DFT results

Crystal, Symmetry, Case, observed, Method, Remark, Calculated energy gap [eV]
CdGe2Na2S6, Cc, -, -, r2SCAN, -, 2.74
Na3MoO4Cl, P4/nmm, on the r2SCAN structure, -, G0W0 from HSE06, -, 7.86
inverse spinel CoGa2O4, Imma, based on the r²SCAN + U crystal structure, "CoGa2O4 (Fd-3m): optical gap 3.55 eV (single crystal, melt-grown bulk, ellipsometry)", HISS, -, 3.82
farringtonite Mg3O8P2, -, -, -, PBE0, -, 7.85
CdI6Tl4, P4/mnc, at the r2SCAN+rVV10 geometry, band gap 2.8 eV (direct), HSE06, -, 2.61
Ag2Cs2S4Ti, P42/mcm, at the r2SCAN+rVV10 geometry, band gap 2.44 eV (optical absorption), PBE0, -, 3.07
Zn3As2, P42/nmc, -, Zn3As2 (α): band gap 0.93 eV (298 K), revPBE, -, 0.00
rock-salt NTb, -, -, -, HSE06+D3, 4f levels left out, 0.71
CaO6Ta2, Pnma, -, CaO6Ta2 (phase not stated): band gap 4.0 eV, r2SCAN+D4, -, 4.12
chalcopyrite MgP2Si, I-42d, -, band gap 2.03 eV (chalcopyrite), HSEsol, -, 1.85
Sn2Ta2O7, Fd-3m, on the r2SCAN structure, -, LC-ωPBE, -, 7.16
rock-salt AsDy, -, structure from r2SCAN relaxation, -, PBEsol with Hubbard-I f levels, -, 0.00
GeK4P4S12, C2/c, -, GeK4P4S12 (monoclinic): band gap 3.0 eV (single crystal), HSE06, -, 3.37
bixbyite-type S3Tm2, -, -, S3Tm2 (cubic): band gap 2.43 eV, B3LYP, 4f levels left out, 3.71
tetragonal KN3, -, -, -, r2SCAN, -, 4.68
AsS4Tl3 fangite, -, at the r2SCAN+rVV10 geometry, band gap 1.8 eV, G0W0 from PBE, -, 2.37
BaCuFTe, P4/nmm, structure from r2SCAN relaxation, "band gap 2.3 eV (P4/nmm, 298 K, bulk)", HSE06, -, 1.92
Fe2TiO4, Imma, -, Fe2TiO4 (Fd-3m): band gap 2.12 eV, HSE06, -, 1.30
scheelite-type BaO4W, I41/a, -, -, HSE06+D3, -, 6.41
CsTe3TmZn, Cmcm, -, -, PBE0, 4f levels left out, 2.80
alpha-OSn, -, -, "band gap 0.7 eV (indirect, optical absorption)", r2SCAN+D3, -, 0.09
AgAsSe2, R-3m, on the r2SCAN structure, "AgAsSe2 (rocksalt (B1), Fm-3m): band gap 0.9 eV", HISS, -, 0.62
BKO2, R-3c, -, -, r2SCAN+D3, -, 4.91
Cl5Pb2Rb, P21/c, at the r2SCAN+rVV10 geometry, band gap 4.83 eV (monoclinic), CAM-B3LYP, -, 7.37